DFT results

As measured, unstrained GeO2 (rutile, P42/mnm) has a band gap of 4.6 eV (single crystal, spectroscopic ellipsometry). GW (G0W0 from PBE) gives rutile GeO2 [P42/mnm] (+1% biaxial strain in the (001) plane) a computed smallest direct gap of 3.503 eV.

GGA-PBE predicts that InB2AlN4 [P3m1] has a V/N of 9.4 Å3/atom.

GGA-PBE gives WP (tungsten phosphide) [No. 187] a D(E) averaged from about 0.2 eV below to about 0.2 eV above EF of 0.401 states/eV per atom and an avg. Fermi velocity vF of 6.564 10⁵ m/s.

GGA-PBE predicts that GeSi3 [No. 115] has a computed smallest direct gap of 0.646 eV.

GGA-PBE predicts that In2TiMoO6 [P4/mmm] has a K0 of 164 GPa.

revTPSS gives B2 RuAl [Pm-3m] (+2.4% biaxial strain in the (001) plane, other dimensions held) a D(E) averaged from about 0.2 eV below to about 0.2 eV above EF of 0.832 states/eV per atom, an avg. Fermi velocity vF of 5.313 10⁵ m/s, a total energy per atom referenced to zero strain of 22.44 meV per atom and a half-trace of the in-plane stress tensor (compression negative) of 10.71 GPa.

Experimentally, Sr2MgMoO6 (P-1) has a volume of 12.29 Å³/atom (diffraction). GGA-PBEsol predicts that Sr2MgMoO6 (strontium magnesium molybdate) [No. 87] has a V/N of 12.2 Å3/atom.

MACE-MPA-0 (machine-learned potential) predicts that K2LiLuCl6 [No. 166] has a lowest ω_opt(Γ) (< 0 if imaginary) of -51.19 1/cm.

GGA-PBEsol predicts that BaSrHf2O6 [No. 123] (-2.4% uniaxial strain along [110]) has a cell length a of 5.770 Å, a unit-cell edge length c of 4.156 Å, a D_calc of 8.139 g/cc, a mean nearest-neighbour distance of 2.191 Å, a minimum distance from Sr to its nearest neighbors of 2.705 Å and a longest Sr–X distance (X = first-shell neighbor) of 3.110 Å.

optB86b-vdW gives Sn2SSe3 [No. 6] a V/N of 25.4 Å3/atom.

In experiments on Nb3Si (A15, Pm-3n) at ambient pressure, a = 5.12 Å (metastable, made by explosive compression). In experiments on Nb3Si (Ni3P type) at ambient pressure, the density is 7.3 g/cm³. r²SCAN predicts that Cr3Si-type Nb3Si (at 4 GPa) has a cell length a of 5.060 Å, a D_calc of 7.863 g/cc, a mean nearest-neighbour distance of 2.605 Å, a minimum distance from Nb to its nearest neighbors of 2.530 Å, a longest Nb–X distance (X = first-shell neighbor) of 3.099 Å and a volume change of -2.032 %.

As measured, unstrained LaAlO3 (R-3c) has a band gap of 5.6 eV (single crystal, optical measurement). HSE06@PBE predicts that cubic LaAlO3 [Pm-3m] (+1% uniaxial strain along [110]) has a computed smallest direct gap of 5.200 eV.

rev-vdW-DF2 gives AlBP2 [No. 12] a computed energy band gap of 0.00 eV.

PBE+D3(BJ) gives SnMoS2Se2 [P3m1] a V/N of 20.7 Å3/atom.

MACE-MPA-0 (machine-learned potential) predicts that In2SeS [No. 31] has a K0 of 20 GPa.

GGA-PBEsol predicts that a two-dimensional crystal of Y2C2IBr (+2% uniaxial strain along a shortest lattice vector) has a D(E) averaged from about 0.2 eV below to about 0.2 eV above EF of 0.299 states/eV per atom.

GGA-PBEsol predicts that CsCl-type CoSi [Pm-3m] has a D(E) averaged from about 0.2 eV below to about 0.2 eV above EF of 0.894 states/eV per atom, a degree of spin polarisation around EF of -53.35 % and a maximum local spin moment of 0.473 μB.

r²SCAN predicts that a two-dimensional crystal of CdGeI6 (+1.6% biaxial strain in its plane) has a computed energy band gap of 0.73 eV.

EAM (force field) predicts that WMo2 [No. 69] (+0.75% biaxial strain in the (001) plane) (remark: without LO-TO splitting) has a top zone-centre optical mode of 255 1/cm.

LDA gives TaTiN2 [P4/mmm] (+2.4% biaxial strain in the (001) plane) a strain along the (001) plane normal of -0.742 %.

rSCAN predicts that LaRhGe3 [No. 107] (on the lattice of LaRhSi3) has a D(E) averaged from about 0.2 eV below to about 0.2 eV above EF of 0.292 states/eV per atom.

WC predicts that Hf8Al4CN3 [No. 164] (remark: doubtful: it includes the strain energy of another functional's geometry) has a formation energy per atom of -1.17 eV atom⁻¹.

GGA-PBEsol predicts that Cd2Zn2S3Se [No. 156] has an electron effective mass of 0.12 mₑ.

GGA-PBE predicts that CoSnH3 [Cmcm] (-1.5% uniaxial strain along [001]) has a computed energy band gap of 0.00 eV.